Calculated properties

At the r2SCAN+rVV10 level, the (210) surface of Ba2InNbO6 (Fm-3m) shows a surface formation energy of 1.53 J/m2. At the r2SCAN+rVV10 level, gratonite Pb9As4S15 shows a cell volume per atom of 25.4 Å³ per atom. In the lab, it shows a volume of 25.38 Å³/atom (diffraction). At the r2SCAN+rVV10, for its lowest face level, Er2Mg3Ru (P4/mmm) shows a surface energy γ of 0.89 J/m2 and a work function Φ of 3.31 eV. According to r2SCAN+rVV10, W2N (P6_3/mmc) has a bulk modulus K of 382 GPa. At the PBEsol level, interstitial H in Zr4AlC2 (Cmcm) shows a binding energy of a single interstitial H atom of 1.14 eV, a change in cell volume induced by one extra hydrogen atom of 1.6 Å3 and a change in total magnetic moment of the cell on adding one H atom of 0.00 μ_B. According to r2SCAN+rVV10, against HSE06's band edges, interstitial H in Ca4As3 (Pbam) has a trap depth of the deepest defect level, relative to the nearest band edge of 0.44 eV, a defect donor level below the conduction band edge of 0.44 eV, an acceptor CTL w.r.t. VBM of 0.84 eV and a formation energy of H_i⁺ at the VBM of 0.30 eV. At the HSE06 level, Ag3Sn2Ge3P6 (I-43m) shows a calculated band gap E_g of 0.50 eV. At the r2SCAN level, Ge3Se2S (C2/m) shows a cell volume per atom of 21.4 Å³ per atom. At the the study of a defect (r2SCAN, against HSE06's band edges) level, the O vacancy in xenotime ErPO4 shows a mid-gap defect formation enthalpy ΔH_f(V_O) under extreme oxygen-poor growth conditions of 1.29 eV. At the HSE06 level, MgTeO4 (P2/c) shows a calculated minimum direct band gap of 3.76 eV. According to r2SCAN, Mg3Hf2In3 (P4/mmm) has an enthalpy of formation of -0.14 eV per atom. At the r2SCAN level, LaRhC2 (P4_1) shows a net magnetization of 0.00 μ_B/atom. According to r2SCAN+rVV10, NaGeTe2 (P-1) has a net magnetization of 0.00 μ_B/atom. At the r2SCAN level, LuBiO4 (P2/c) shows a net magnetization of 0.00 μ_B/atom. At the r2SCAN level, CaZrN2 (10-14) (R-3m) (atoms: as cut) shows a semilocal ionization energy of 3.82 eV and an EA (semi-local DFT) of 2.99 eV. At the r2SCAN level, BaIr2O6 (P-31m) shows a ρ of 7.55 g cm⁻³, an energy relative to the most stable decomposition products of 21 meV per atom, a cohesive energy of 5.11 eV per atom and a total density of states (TDOS) at E_F of 0.10 per eV per atom. At the r2SCAN level, the (20-1) surface of Ni5Ge3 (C2/c) (no spin) shows a work function φ of 4.79 eV. According to r2SCAN+rVV10, Cu2ZnGeTeS3 (P1) has a cell volume per atom of 20.2 Å³ per atom. According to r2SCAN, LaTaON2 (001) (Fmmm) has a surface formation energy of 1.53 J/m2. According to r2SCAN, Nb3N2 (Immm) has an enthalpy of formation of -1.07 eV per atom. According to r2SCAN+rVV10, Cd2InBi5 (31-2) (Cm) has a surface formation energy of 0.46 J/m2. According to r2SCAN+rVV10, HfNbB4 (112) (Immm) has a surface formation energy of 2.69 J/m2. At the r2SCAN level, Ir2Sn3 (P63/mmc) shows a calculated band gap E_g of 0.00 eV. According to r2SCAN, HoTaO4 (P2/c) has a bulk modulus K of 164 GPa.